Q: What does HSE06 give for HfSe2Te2V (space group P-6m2)?
A: The calculated energy band gap is 0.0 eV.

Task: estimate the PBEsol result for Al2As4B3Sb (space group R3m).
Answer: E_form 0.1 eV/atom

Q: What does HSE06+D3 give for AgCNO (space group P21/m)?
A: The calculated energy band gap is 4.5 eV.

Q: What does PBEsol give for CdHgMg2Te6Zn2 (space group P2)?
A: The calculated energy band gap is 0.4 eV.

Task: estimate the PBEsol result for Ni5Sn (space group Cmmm).
Answer: density of electronic states g(E) within roughly 0.2 eV on either side of the Fermi level 1.405 states/eV per atom, modulus of rigidity (Hill average) 74.32 GPa, VRH-averaged elastic modulus E 198.7 GPa, ν_VRH 0.337, longitudinal wave speed cL in a polycrystal 5.570 km s⁻¹ and isotropic aggregate VS 2.764 km s⁻¹

Q: What does LDA give for Rh2Zr (space group P63/mmc)?
A: The V/N is 15 Å³/atom.

Task: estimate the HSE03+SOC result for Hf2N6Ti3Zr (space group C2/m).
Answer: calculated energy band gap 0.0 eV

Task: estimate the LDA result for ordered YTa0.5Nb0.5O4 (space group C2).
Answer: hole effective mass mh* harmonically averaged over directions 1.787 m_0, frequency of the highest optical mode at Γ in the computed cell 810.2 1/cm and ΔE_mix vs. C2/c YTaO4 and C2/c YNbO4 0.028 meV/atom

Task: estimate the HISS result for Ag2FrRbTe2 (space group P-3m1).
Answer: V/N 37 Å³/atom

Q: What does HSE06+BSE give for MgSiF6 (space group Fm-3m)?
A: The binding energy of the lowest zero-momentum exciton is 2.116 eV and the index of refraction at 589 nm (excitons included) is 1.389.

Task: estimate the HSEsol result for BiCuO8W2 (space group P1).
Answer: V/N 13 Å³/atom
As measured, BiCuO8W2 (P1) has a volume of 13.12 Å³/atom (diffraction).

Q: What does LDA give for V2AlC MAX phase (space group P63/mmc) (-3% uniaxial strain along [11-20])?
A: The calculated energy band gap is 0.0 eV.
In experiments on unstrained V2AlC (MAX phase, P63/mmc), the band gap is 0 eV (a metal, no gap).

Q: What does PBEsol give for F6MgSn (space group Fm-3m) (at 4 GPa)?
A: The lowest optical phonon frequency at Γ (imaginary shown as negative) is -84.42 1/cm, the average ε∞ is 1.977, the static refractive index n(0) averaged over directions is 1.406 and the optical birefringence (extraordinary minus ordinary) is 0.000.

Task: estimate the r2SCAN result for Zn3CdSb8 (space group P1).
Answer: E_form -0.1 eV/atom

Task: estimate the BEEF-vdW result for La3RuZn2 (space group P4/mmm).
Answer: density of electronic states g(E) within roughly 0.2 eV on either side of the Fermi level 1.142 states/eV per atom

Q: What does LDA give for GeSn2 (space group P3m1) (+4.5% uniaxial strain along [0001], other dimensions held)?
A: The density of electronic states g(E) within roughly 0.4 eV on either side of the Fermi level is 0.165 states/eV per atom.